Simulation summary

According to r²SCAN, a (100) slab of IrGa3 [P42/mnm] (terminated by a half-occupied layer of Ga over 2 Ga and Ir, from the bulk band edges) has a VBM depth below vacuum of 4.4 eV.

At the HSE06 level, a (100) slab of baddeleyite TiO2 (terminated by O over Ti, from the bulk band edges) shows a VBM depth below vacuum of 8.8 eV. Experiment gives TiO2 (phase not stated) an ionisation energy of 7.3 eV.

At the HSE06 level, the (0001) surface of K2Pb(OH)6 [R-3] (ending in 3 H over 3 O, from the bulk band edges) shows a VBM depth below vacuum of 6.3 eV.

According to r2SCAN+U, a (01-12) slab of MnWF6 [R-3] (terminated by F over 2 F, from the bulk band edges) has a VBM depth below vacuum of 7.1 eV.

At the HSE06 level, the (101) surface of chalcopyrite AgGaS2 [I-42d] (ending in Ag over S, from the bulk band edges) shows a VBM depth below vacuum of 6.2 eV.

According to HSE06, a (101) slab of KY(SeO3)2 [Pnma] (terminated by O over 2 K, from the bulk band edges) has a VBM depth below vacuum of 6.4 eV.

According to HSE06, a (001) slab of NaLiCO3 [P1] (terminated by Li over 2 Li, from the bulk band edges) has a VBM depth below vacuum of 6.9 eV.

At the HSE06 level, a (01-11) slab of Sc2AlF9 [P-3m1] (terminated by a half-occupied layer of F over F and Sc2AlF6, from the bulk band edges) shows a VBM depth below vacuum of 12.2 eV.

According to r2SCAN+rVV10, the (001) surface of ScAs3S6 [P21/m] (ending in S (out of AsS2) over AsS (out of AsS2) and As, from the bulk band edges) has a VBM depth below vacuum of 5.6 eV.

According to r²SCAN, a (10-10) slab of 4H-ZnS (terminated by ZnS over Zn2S2, from the bulk band edges) has a VBM depth below vacuum of 6.3 eV. When ZnS (phase not stated) is measured, the ionisation energy is 7.5 eV (photothreshold).

At the HSE06 level, the (10-1) surface of Gd2Si2O7 [P21/c] (ending in O over O, O and O, from the bulk band edges) shows a VBM depth below vacuum of 8.5 eV.

According to r2SCAN+rVV10, the (11-2) surface of C3H6N7NaO2 [C2/c] (ending in half a plane of Na2H6 over CH2NO2, from the bulk band edges) has a VBM depth below vacuum of 6.6 eV.

At the HSE06 level, a (010) slab of PtF4 [Fdd2] (terminated by a half-occupied layer of F over a half-occupied layer of F and Pt, from the bulk band edges) shows a VBM depth below vacuum of 12.4 eV.

According to HSE06, a (21-30) slab of ZnO [P63mc] (terminated by ZnO (out of Zn3O3) over Zn2O2 (out of Zn3O3) and Zn2O2, from the bulk band edges) has a VBM depth below vacuum of 6.9 eV. In experiments on ZnO (zincite, P63mc), the ionisation energy is 7.8 eV (film, nanostructure, nanocrystalline coating, surface not cleaned in vacuum, XPS valence band edge).

According to r²SCAN, a (010) slab of Rh2O3(II) (terminated by O over 2 O, from the bulk band edges) has a VBM depth below vacuum of 6.1 eV.

According to r2SCAN+U+rVV10, a (100) slab of RbCrI3 [C2/c] (terminated by I over Rb, from the bulk band edges) has a VBM depth below vacuum of 4.7 eV.

According to r²SCAN, the (010) surface of BeSnAsP [Cc] (ending in As over Sn, from the bulk band edges) has a VBM depth below vacuum of 5.1 eV.

At the HSE06 level, a (0001) slab of BaAl2Sb2O7 [R32] (terminated by a half-occupied layer of Ba over 3 O, from the bulk band edges) shows a VBM depth below vacuum of 5.4 eV.

At the r²SCAN level, the (110) surface of moganite (SiO2) [C2/c] (ending in Si over O, from the bulk band edges) shows a VBM depth below vacuum of 8.2 eV. When SiO2 (amorphous) is measured, the ionisation energy is 9.4 eV.

At the HSE06 level, a (10-1) slab of C8H12Li2N2O13 [P21/m] (terminated by LiO2 over H6O2, from the bulk band edges) shows a VBM depth below vacuum of 8.2 eV.

According to r2SCAN+rVV10, a (101) slab of Rb2MoS4 [Pnma] (terminated by 2 S over Rb, from the bulk band edges) has a VBM depth below vacuum of 5.6 eV.

According to r²SCAN, a (110) slab of Nd3RuO7 [Amm2] (terminated by a half-occupied layer of O over O and O, from the bulk band edges) (remark: 4f levels left out) has a VBM depth below vacuum of 5.9 eV.

At the r²SCAN level, a (20-1) slab of Cu2ZnGeTeS3 [Cm] (terminated by Zn over 2 S, from the bulk band edges) shows a VBM depth below vacuum of 5.5 eV.

At the HSE06 level, a (001) slab of CoGa2Se4 [I-4] (terminated by a half-occupied layer of Ga over 2 Se, from the bulk band edges) shows a VBM depth below vacuum of 6.4 eV.

According to r2SCAN+rVV10, a (0001) slab of MoS2 [P63/mmc] (terminated by S over Mo, from the bulk band edges) has a VBM depth below vacuum of 5.7 eV. Experiment gives MoS2 (2H monolayer, P63/mmc) an ionisation energy of 6.02 eV (monolayer, UPS).

According to HSE06, the (100) surface of FePSe [P21/c] (ending in Se over Fe, from the bulk band edges) has a VBM depth below vacuum of 6.0 eV.

At the HSE06 level, a (-111) slab of C12H12Br3N2Sb [P-1] (terminated by H (out of CH2) over H, a half-occupied layer of H, a half-occupied layer of H, CH (out of CH2) and C, from the bulk band edges) shows a VBM depth below vacuum of 5.8 eV.

At the r2SCAN+U level, a (010) slab of ScMoO4 [Pbcn] (terminated by 2 O over Mo, from the bulk band edges) shows a VBM depth below vacuum of 5.3 eV.

According to HSE06, a (11-1) slab of α-LaSc3(BO3)4 (terminated by 3 O over ScO, from the bulk band edges) has a VBM depth below vacuum of 7.8 eV.

According to HSE06, the (01-1) surface of BaRh2(P2O7)2 [P-1] (ending in O (out of RhO) over Rh (out of RhO) and O, from the bulk band edges) has a VBM depth below vacuum of 7.4 eV.

At the r2SCAN+rVV10 level, a (101) slab of Cu2GaAlTe4 [I-4] (terminated by Te over Al, from the bulk band edges) shows a VBM depth below vacuum of 4.9 eV.

At the r²SCAN level, a (010) slab of BaCuP2O7 [P-1] (terminated by 2 O over Cu, from the bulk band edges) shows a VBM depth below vacuum of 6.7 eV.